{"compound": "Hf1 Re1 Si1", "space_group": "P-62m", "system": "lattice fixed to that of TaReSi", "method": "HSE", "calculated bandgap energy [eV]": 0.00}
{"compound": "C1 I1 N1", "space_group": "R3m", "system": "at 4 GPa", "method": "rVV10", "cell volume per atom [Å3/atom]": 20.3}
{"compound": "C1 N1 Ti4", "space_group": "Cmmm", "method": "HSE", "near-Fermi-level density of states (DOS, window half-width ≈ 0.4 eV) [states/eV per atom]": 0.395, "highest Γ-point phonon frequency of the simulation cell [1/cm]": 715.9}
{"compound": "B2 LuZn", "space_group": "Pm-3m", "method": "LDA", "elastic stiffness c44 [GPa]": 60.77, "Poisson's ratio (Hill)": 0.282, "v_L (polycrystal) [km s⁻¹]": 3.668, "transverse acoustic velocity v_T in polycrystalline form [km s⁻¹]": 2.020, "θ_D from the mean sound velocity [K]": 249.9}
{"compound": "Pt1 Se6 Sn1 Ti1", "space_group": "P3m1", "system": "biaxially strained by +3.6% in the (0001) plane, cell otherwise fixed", "method": "r2SCAN+D3(BJ)", "lowest Γ-point phonon frequency excluding acoustic modes (imaginary reported as negative) [1/cm]": 16.68}
{"compound": "Fe1 Pd5 V2", "space_group": "I4/mmm", "system": "lattice fixed to that of Co2FePd5", "method": "GGA-PBEsol", "magnetization M [Bohr magnetons per atom]": 0.47}
{"compound": "Cd1 S7 Zn6", "space_group": "R3m", "method": "GGA-PBEsol", "B_0 [GPa]": 75}
{"compound": "Ge8 Pb1 Si3", "space_group": "P3m1", "system": "shear strain of +2.25% between the [1-100] and [11-20] directions", "method": "LAK", "calculated bandgap energy [eV]": 0.00}
{"compound": "Ta2 W3 Zr1", "space_group": "P2/m", "system": "lattice fixed to that of TiTa2W3", "method": "r²SCAN", "average nearest-neighbor distance [Å]": 2.758, "⟨d_NN⟩ (Zr site, 8-fold coordination) [Å]": 2.797}
{"compound": "ordered LiZnAs0.5P0.5", "space_group": "Cm", "method": "vdW-DF-cx", "electron effective mass [mₑ]": 0.10}
{"compound": "Ba1 O2 V1", "space_group": "R-3m", "method": "r²SCAN", "remark": "not the ground state", "formation energy per atom [eV atom⁻¹]": -2.30}
{"compound": "Ge1 Mg1 P2", "space_group": "P-4m2", "method": "r²SCAN", "cell volume per atom [Å3/atom]": 21.9}
{"compound": "Ba2LuAgO4", "space_group": "P4/mmm", "system": "on the lattice of Ba2ScAgO4", "method": "HSE", "calculated bandgap energy [eV]": 2.60}
{"compound": "Fe2 Si1", "space_group": "P-3m1", "system": "biaxially strained by +1% in the (0001) plane, cell otherwise fixed", "method": "TM", "magnetization M [Bohr magnetons per atom]": 0.67}
{"compound": "Cu1 P2 Y1", "space_group": "I-4m2", "method": "HSE", "cell volume per atom [Å3/atom]": 17.7, "experiment": "Cu1 P2 Y1 (Cmme): volume = 17.13 Å³/atom (diffraction)"}
{"compound": "Cd8S2Te3Se3", "space_group": "P1", "method": "SevenNet-l3i5 (machine-learned potential)", "isotropic shear modulus μ (Hill approximation) [GPa]": 12.81, "E_VRH [GPa]": 34.87, "highest Γ-point phonon frequency of the simulation cell [1/cm]": 240.8, "excess enthalpy over a mechanical mixture of Pmn21 Cd4SSe3 and Pmn21 Cd4STe3 [meV/atom]": 6.067, "Poisson's ratio (Hill)": 0.361, "v_L (polycrystal) [km s⁻¹]": 3.344}
{"compound": "Fe1 In1 Mn2", "space_group": "F-43m", "method": "mBEEF", "remark": "not the ground state", "cell volume per atom [Å3/atom]": 15.8}
{"compound": "ordered InP0.8As0.2", "space_group": "I-4m2", "method": "GFN1-xTB (tight binding)", "cell volume per atom [Å3/atom]": 26.9}
{"compound": "ordered MgSiP0.5Sb1.5", "space_group": "C2", "method": "GGA-PBEsol", "calculated bandgap energy [eV]": 0.72}
{"compound": "Ga1 Ge1 K1 S3 Se1", "space_group": "P1", "method": "GGA-PBEsol", "cell volume per atom [Å3/atom]": 26.4}
{"compound": "IrRh", "space_group": "P-6m2", "method": "AM05", "remark": "without LO-TO splitting", "ω_max(Γ) [1/cm]": 234}
{"compound": "Cs1 Li1 Se1", "space_group": "P4/nmm", "method": "SCAN", "formation energy per atom [eV atom⁻¹]": -1.37}
{"compound": "delafossite AgInO2", "method": "r²SCAN", "lowest Γ-point phonon frequency excluding acoustic modes (imaginary reported as negative) [1/cm]": 81.66}
{"compound": "WPd3", "space_group": "I4/mmm", "system": "at 5 GPa", "method": "GGA-PBEsol", "lowest Γ-point phonon frequency excluding acoustic modes (imaginary reported as negative) [1/cm]": 131.3}